Calculated properties

manganese cobalt nickel silicide Mn$_2$CoNiSi$_2$ in Pmc2$_1$, orthorhombic, (1,1) superlattice
functional: PET-OMat-S (machine-learned potential)
formation energy: -0.48 eV atom⁻¹

Ru$_2$Hf$_2$SiGe in P$\bar{6}$m2, hexagonal, (1,1) superlattice
functional: MACE-MPA-0 (machine-learned potential)
V/N: 16.4 Å³ per atom

V$_3$Mo$_3$Sn$_2$ intermetallic in R32, rhombohedral, (1,1) superlattice
functional: HSE06 hybrid DFT
remark: doubtful: it includes the strain energy of another functional's geometry
formation energy: -0.12 eV atom⁻¹

BaCaSi4 in P6/mmm, 2 + 2 superlattice
functional: PET-OMAD-S (machine-learned potential)
Hill shear modulus: 12.36 GPa
polycrystalline Young's modulus (Hill): 34.49 GPa
single-crystal elastic constant C11: 76.21 GPa
single-crystal elastic constant C12: 75.51 GPa
single-crystal elastic constant C13: 26.46 GPa
single-crystal elastic constant C33: 91.50 GPa

MgCo$_2$In intermetallic in P4/mmm, tetragonal
functional: HSE06 hybrid DFT
remark: doubtful: it includes the strain energy of another functional's geometry
formation energy: 0.32 eV atom⁻¹

cobalt zirconium silicide Co$_2$ZrSi$_2$ in I4/mmm, tetragonal
functional: DFT (PBEsol)
formation energy: -0.89 eV atom⁻¹

Mg$_2$Cd$_2$CoCu$_3$ intermetallic in P4mm, tetragonal, (1,1) superlattice
functional: DFT-LDA
net magnetization: 0.08 Bohr magnetons per atom

YScTa2Ir4Sb4 in P21, 2 + 2 superlattice
functional: PET-MAD-S 1.6 (machine-learned potential)
formation energy: -0.83 eV atom⁻¹

B$_4$SbAsP$_2$ in Pm, monoclinic, (1,1) superlattice
functional: PBEsol+D3(BJ)
remark: doubtful: the gap is so narrow that the bands may be inverted
m$_e$*: 0.29 m₀

ordered Ba$_{0.5}$Sr$_{0.5}$O in P$\bar{3}$m1, trigonal, (2,2) superlattice
functional: HSE06 hybrid DFT
theoretical E$_{gap}$: 4.04 eV

Nb$_5$Cu intermetallic in Cmmm, orthorhombic
functional: DFT-LDA
density of electronic states g(E) within roughly 0.4 eV on either side of the Fermi level: 1.040 states/eV per atom

tantalum disilicide (TaSi$_2$) in Pnma, orthorhombic
functional: HSE06 hybrid DFT
remark: doubtful: it includes the strain energy of another functional's geometry
formation energy: -0.43 eV atom⁻¹
experiment: TaSi2 (P6222): formation enthalpy -119.2 kJ/mol (298 K)

manganese chromium boride MnCrB$_4$ in P6/mmm, hexagonal, (2,2) superlattice
functional: DFT-LDA
remark: doubtful
incompressibility: 303 GPa

WV2Re2Al in Pm, 2 + 2 superlattice
functional: DFT (PBEsol)
theoretical E$_{gap}$: 0.00 eV

NiAs-type IrSn in P63/mmc
functional: RPA@r²SCAN
formation energy: -0.29 eV atom⁻¹

Hf$_2$CrZn intermetallic in P4/mmm, tetragonal
functional: r²SCAN+rVV10
formation energy: -0.01 eV atom⁻¹

FeIr3 in Pm-3m
functional: SevenNet-0 (machine-learned potential)
remark: not the ground state
formation energy: -0.04 eV atom⁻¹

GdZr$_2$Pd$_2$ intermetallic in I4/mmm, tetragonal
functional: r2SCAN meta-GGA
formation energy: -0.46 eV atom⁻¹

Mo$_2$RhCo intermetallic in I4/mmm, tetragonal
functional: RPA@r²SCAN
formation energy: -0.02 eV atom⁻¹

chalcopyrite CuBSe$_2$
functional: HSE06 hybrid DFT
lattice constant a: 5.322 Å
c lattice constant: 9.578 Å
ρ: 5.688 g/cm^3
mean nearest-neighbour distance: 2.160 Å
mean nearest-neighbour (NN) distance of selenium for a coordination number of 2: 2.078 Å

Cs4Cd4P2BiSb in P4mm, 2 + 2 superlattice
functional: DFT (PBEsol)
V/N: 32.4 Å³ per atom

niobium molybdenum carbide NbMoC$_2$ in P6$_3$/mmc, hexagonal
functional: TPSS
density of electronic states g(E) within roughly 0.4 eV on either side of the Fermi level: 0.763 states/eV per atom

MoPt$_2$ intermetallic in I4/mmm, tetragonal
functional: optB88-vdW
V/N: 15.6 Å³ per atom
experiment: MoPt2 (Immm): volume 14.77 Å³/atom (diffraction)

scandium sesquiselenide (Sc$_2$Se$_3$), two-dimensional crystal, 180°-twisted bilayer with Se directly above non-interfacial Se
functional: mTASK
VBM depth below vacuum: 6.88 eV